CaHBO3 [#4] by r2SCAN+rVV10 → volume 11 Å³/atom [experimental value: CaHBO3 (P21/c): volume 10.61 Å³/atom (diffraction)]
Li5Fe3O8 [C2/m] by r2SCAN+U (remark: the magnetic order is undecided) → magnetization M 0.2 μ_B/atom
LiCo2FeS4 [#5], transition: Néel by r2SCAN linear response, Monte Carlo → antiferromagnetic ordering temperature T_N from linear-response exchange parameters 531 K
K2MgBr4 [Cmmm] by HSE06 → theoretical direct band gap 5.15 eV